Computed values

formula, space group, system, method, result, measured
Mg5N2TeF2, "I4/mmm, tetragonal", -, r2SCAN+rVV10, V/N 15.3 Å³ per atom, -
Ca2Fe3O7, "R3m, rhombohedral", -, r2SCAN+U, total magnetic moment per atom 0.00 μ_B/atom, -
Pb2MnNbO6, P1, -, r2SCAN+rVV10, V/N 12.7 Å³ per atom, -
Gd6MnBi2, "P-62m, hexagonal", -, r2SCAN, shear modulus of elasticity 31 GPa; elastic modulus 78 GPa, -
K4(SO4)Te, R3m, -, r2SCAN+rVV10, V/N 26.4 Å³ per atom, -
Li6PdBr8, "Immm, orthorhombic", -, r2SCAN, density ρ 3.88 g cm⁻³; decomposition energy ΔE_d (compound minus competing phases) 49 meV atom⁻¹; crystal binding energy relative to isolated atoms 3.05 eV per atom, -
EuHgSn, P63mc, -, r2SCAN+rVV10, maximum local magnetic moment 6.87 Bohr magnetons; net magnetization 1.01 T; Fermi-level spin polarization magnitude 64 %; energy change from FM to the most stable non-FM ordering 4 meV per magnetic atom, -
TlTaO4, "I41md, tetragonal", -, r2SCAN+rVV10, E_form -2.13 eV per atom, -
Li2MnSiO4, Pmn21, -, PBE, density ρ 3.10 g cm⁻³; decomposition energy ΔE_d (compound minus competing phases) 2 meV atom⁻¹; crystal binding energy relative to isolated atoms 5.27 eV per atom, -
NaMgAlF6, "P21, monoclinic", -, r2SCAN, density ρ 3.02 g cm⁻³; crystal binding energy relative to isolated atoms 4.98 eV per atom, -
Sr3Co2O5Cl2, "Fmmm, orthorhombic", -, r2SCAN+U, calculated E_g 0.96 eV, -
FrSrSb, P4/nmm, -, r2SCANh, calculated E_g 1.82 eV, -
CuAgZn2, "I4/mmm, tetragonal", -, r2SCAN, density ρ 8.93 g cm⁻³; decomposition energy ΔE_d (compound minus competing phases) 64 meV atom⁻¹; crystal binding energy relative to isolated atoms 2.45 eV per atom; total DOS at the Fermi energy 0.24 per eV per atom, -
Na2Nb4O11, R32, -, "a learned potential, on a structure that the potential relaxed and DFT didn't", "MLIP-relaxed volume (no DFT relaxation) 12.11 Å³ per atom; formation energy from a machine-learning potential on its own relaxed structure without DFT relaxation -2.739 eV per atom; ML-potential decomposition energy (negative if stable, structure relaxed by the potential and not by DFT) 52 meV atom⁻¹", Na2Nb4O11 (C2/c): volume = 12.01 Å³/atom (diffraction)
CsBH4S4, "P4/n, tetragonal", -, HSE06, calculated E_g 5.19 eV, -
sodium ozonide, "Pmmn, orthorhombic", -, r2SCAN+rVV10, maximum local magnetic moment 0.30 Bohr magnetons; net magnetization 0.00 T; energy change from FM to the most stable non-FM ordering -3 meV per magnetic atom, -
LaCuGa3, "I4mm, tetragonal", -, r2SCAN, total magnetic moment per atom 0.00 μ_B/atom, -
B2 GdZn, -, -, r2SCAN, V/N 23.0 Å³ per atom, volume = 23.68 Å³/atom (diffraction)
Na2CoS2, "P42/nmc, tetragonal", -, r2SCAN+rVV10, E_form -0.73 eV per atom, -
Fe2OF4, "Cc, monoclinic", -, r2SCAN+U, largest altermagnetic splitting between spin-up and spin-down bands 0.14 eV; mean altermagnetic band splitting 0.030 eV; energy of the lowest non-altermagnetic order relative to the lowest altermagnetic order 16.9 meV per magnetic atom, -
GdHO, R-3m, -, r2SCAN, total magnetic moment per atom 0.00 μ_B/atom, -
La4AuSbO4, "Cmmm, orthorhombic", -, PBE, calculated minimum direct energy gap 1.06 eV, -
MgZrI4, "P3m1, trigonal", -, r2SCAN+rVV10, E_form -1.09 eV per atom, -
NaLi2AlF6, "R3, rhombohedral", -, r2SCAN, total magnetic moment per atom 0.00 μ_B/atom, -
Zr2Mn3Co3Ir2, "R-3m, rhombohedral", -, r2SCAN, density ρ 10.35 g cm⁻³; crystal binding energy relative to isolated atoms 5.39 eV per atom; total DOS at the Fermi energy 0.44 per eV per atom, -
TaMnB4, "P6/mmm, hexagonal", -, r2SCAN, density ρ 9.02 g cm⁻³; decomposition energy ΔE_d (compound minus competing phases) 50 meV atom⁻¹; crystal binding energy relative to isolated atoms 6.51 eV per atom; total DOS at the Fermi energy 0.28 per eV per atom, -
FeVO4, F-43m, -, r2SCAN+U, total magnetic moment per atom 0.00 μ_B/atom, -
ScZrF6, "R-3m, rhombohedral", -, r2SCAN, V/N 17.4 Å³ per atom, -
MgCoCl4, "P2/m, monoclinic", "double counting: following, kelvin: 600", "PBEsol+DMFT at 600 K, paramagnetic", largest persistent on-site moment along one axis in the paramagnetic DMFT solution 2.9 Bohr magnetons; largest unscreened (instantaneous) local moment along one axis within DMFT 2.91 Bohr magnetons, -
LuMg2TaO6, "R3, rhombohedral", -, HSE06, calculated E_g 6.26 eV, -
tetragonal lutetium lithium fluoride, -, -, PBEsol, density ρ 6.24 g cm⁻³, "density = 6.186 g/cm³ (scheelite, 300 K)"
LuFe2Si2, "I4/mmm, tetragonal", -, PBE, total magnetic moment per atom 0.00 μ_B/atom, -